Calculated properties

Task: estimate the DFT-r2SCAN result for hexagonal Ta2NbP3 [P-62c].
Answer: heat of formation -0.47 eV atom⁻¹

Q: What does DFT-PBE give for Pb3C2Ge [P3m1]?
A: The volume per atom is 23.6 A^3/atom.

Q: What does DFT-PBEsol give for trigonal IrCo2 [P-3m1] (remark: not the ground state)?
A: The second-order elastic constant C12 is 189.4 GPa, the second-order elastic constant C13 is 126.1 GPa, the second-order elastic constant C33 is 463.2 GPa, the second-order elastic constant C44 is 119.7 GPa, the maximum site-projected spin moment is 1.620 μ_B and the VRH Poisson's ratio is 0.269.

Q: What does DFT-HSE06 give for BaBiO2I [Cmcm]?
A: The theoretical Eg (direct) is 4.310 eV.

Q: What does PET-OMat-S (machine-learned potential) give for orthorhombic Ag2InGaTe4 [Ama2]?
A: The heat of formation is -0.25 eV atom⁻¹.

Measurements on SiO2 (amorphous, silica glass) find a static permittivity of 3.8 (298 K).
Task: estimate the DFT-PBEsol result for monoclinic SiO2 [C2].
Answer: total (electronic + ionic) dielectric constant 3.4

Task: estimate the MACE-MPA-0 (machine-learned potential) result for huntite-type YGa3B4O12.
Answer: volume per atom 9.9 A^3/atom

Q: What does PET-MAD-S 1.6 (machine-learned potential) give for Nb2SnGeO8 [Cmm2]?
A: The lowest ω_opt(Γ) (< 0 if imaginary) is -88.68 cm-1.

Task: estimate the DFT-PBE result for tetragonal Cr3NbN4 [P4/mmm].
Answer: heat of formation -0.54 eV atom⁻¹

Q: What does MACE-MPA-0 (machine-learned potential) give for a nanosheet of CdI2 (remark: without LO-TO splitting)?
A: The highest Γ-point phonon frequency is 133 cm-1.

Task: estimate the DFT-PBEsol result for CuPt-ordered AlGaAs2 [R3m].
Answer: bulk modulus K 71 GPa

In experiments on unstrained Ge3N4 (rhombohedral, R-3), the density is 5.29 g/cm³ (X-ray). In experiments on unstrained Ge3N4 (β, P63/m), a = 8.028, c = 3.077 Å.
Q: What does DFT-PBEsol give for phenacite-type Ge3N4 (-3% (0001) biaxial strain)?
A: The length of lattice vector a is 7.850 angstrom, the c lattice constant is 3.152 angstrom, the theoretical density is 5.409 g/cm3, the nearest-neighbor distance averaged over all atoms is 1.819 angstrom, the shortest Ge–neighbor distance in the first coordination shell is 1.810 angstrom and the distance from germanium to the furthest atom in its first coordination sphere is 1.837 angstrom.

Task: estimate the RPBE result for a nanosheet of MoSe2 (biaxial strain ε∥ = +0.5%).
Answer: lowest ω_opt(Γ) (< 0 if imaginary) 152.1 cm-1

As measured, SrGaSnH (P3m1) has a volume of 22.59 Å³/atom (diffraction).
Task: estimate the DFT-r2SCAN result for trigonal SrGaSnH [P3m1].
Answer: volume per atom 22.1 A^3/atom

Q: What does PET-OMAD-S (machine-learned potential) give for monoclinic SnCd3Se2Te2 [C2/m] (+1% (001) biaxial strain)?
A: The volume per atom is 25.8 A^3/atom.

Task: estimate the PET-MAD-S 1.6 (machine-learned potential) result for rhombohedral Ti2N [R-3m].
Answer: Hill-averaged shear modulus GH 65.41 GPa, E_VRH 173.6 GPa, second-order elastic constant C11 330.4 GPa, second-order elastic constant C12 93.08 GPa, second-order elastic constant C13 80.35 GPa and second-order elastic constant C33 334.6 GPa

Q: What does DFT-PBE give for trigonal GeBi3SbTe7 [P3m1]?
A: The reciprocal of the direction-averaged inverse hole effective mass is 0.069 m0.

Q: What does GW (G₀W₀@PBE) give for cubic Cs4Br3Cl [Im-3m]?
A: The theoretical Eg (direct) is 7.071 eV.

Q: What does PBE+D3(BJ) give for monoclinic WMo3S8 [Cm] (+1.5% strain along [001], no Poisson relaxation)?
A: The lowest ω_opt(Γ) (< 0 if imaginary) is 34.26 cm-1, the mean electronic dielectric constant ε∞ is 12.80 and the long-wavelength index of refraction (isotropic average) is 3.578.

In experiments on unstrained RuAs2 (Pnnm), the band gap is 0.69 eV (powder, temperature-dependent resistivity).
Task: estimate the DFT-PBEsol result for orthorhombic RuAs2 [Pnnm] (using the RuP2 cell parameters).
Answer: theoretical VBM–CBM gap 0.26 eV

Q: What does DFT-PBE give for hexagonal NbCu [P63/mmc]?
A: The ρλ along the c-axis is 26.05 10⁻¹⁶ Ω m² and the VRH Poisson's ratio is 0.413.

Experiment gives Na3Hg (α, Na3As type, P63/mmc) at ambient pressure a density of 3.56 g/cm³ (307 K, X-ray density from lattice parameters).
Task: estimate the DFT-PBEsol result for cubic Na3Hg [Fm-3m] (at p = 3 GPa).
Answer: length of lattice vector a 7.219 angstrom, theoretical density 4.759 g/cm3, nearest-neighbor distance averaged over all atoms 3.126 angstrom, shortest Na–neighbor distance in the first coordination shell 3.126 angstrom, distance from sodium to the furthest atom in its first coordination sphere 3.126 angstrom and change in cell volume -13.81 %

Q: What does DFT-PBEsol give for orthorhombic InGa2AlP4 [Amm2] (-1% (100) biaxial strain) (remark: without LO-TO splitting)?
A: The highest Γ-point phonon frequency is 422 cm-1.

Q: What does DFT-PBE give for monoclinic MnBr2 [C2/m] (sheared by +4.5% between the [010] and [001] axes) (remark: doubtful: it includes the strain energy of another functional's geometry)?
A: The strain energy per atom is 1.108 meV per atom.